Rb2LaNb2O7Cl (P4/mmm): calculated and measured properties

Lattice constant a. In the lab it is 3.887 Å (diffraction). Calculations give 3.886 Å with r2SCAN.

Lattice constant c. Experiment gives 14.91 Å (powder, diffraction). Calculations give 15.07 Å with r2SCAN.

Volume. Experiment gives 17.33 Å³/atom (diffraction). Calculations give 17.21 Å³/atom with r2SCAN+rVV10, 17.51 Å³/atom with r2SCAN and 17.54 Å³/atom with PBE0.